First-principles data

According to r2SCAN meta-GGA, ZrMoIr2Si2 (Pmc21, No. 26) has a mean atomic volume of 15.1 Å3/atom.
According to SevenNet-0 (machine-learned potential), beta-Ge3N4 (P63/m) (+1.2% biaxial strain in the (0001) plane) has a mean atomic volume of 13.0 Å3/atom.
According to DFT (PBE), rutile MoO2 (P42/mnm) (started as P21/c) has a mean atomic volume of 11.6 Å3/atom. In experiments on MoO2 (P42/mnm), the volume is 11.02 Å³/atom (diffraction).
According to DFT (PBEsol), Fe2CoNi2 (I4mm, No. 107) has a mean atomic volume of 10.9 Å3/atom.
According to LAK, CuAu-ordered In0.5Ga0.5Sb has a mean atomic volume of 34.1 Å3/atom.
According to DFT-LDA, tetragonal WSi2 (I4/mmm) has a mean atomic volume of 13.1 Å3/atom. In the lab, it shows a volume of 13.48 Å³/atom (diffraction).
At the PET-OMat-S (machine-learned potential) level, Hf2VC3 (P21/m, No. 11) shows a mean atomic volume of 11.3 Å3/atom.
At the DFT (PBEsol) level, MnFe2 (P-3m1) (-2% biaxial strain in the (0001) plane) shows a mean atomic volume of 10.4 Å3/atom.
At the DFT (PBEsol) level, ordered Ge0.5Si0.5P (Cm, No. 8) (+1.5% biaxial strain in the (010) plane) shows a mean atomic volume of 17.0 Å3/atom.
At the CHGNet 0.3.0 (machine-learned potential) level, ordered Ta0.5Nb0.5Al3 (C2/m, No. 12) (at 8 GPa) shows a mean atomic volume of 15.0 Å3/atom.
According to DFT (PBEsol), ordered Rb0.5Na0.5BiF4 (P2/m, No. 10) has a mean atomic volume of 16.7 Å3/atom.
According to DFT-LDA, SnMoS4 (P-6m2, No. 187) (+4.5% uniaxial strain along [0001]) has a mean atomic volume of 19.5 Å3/atom.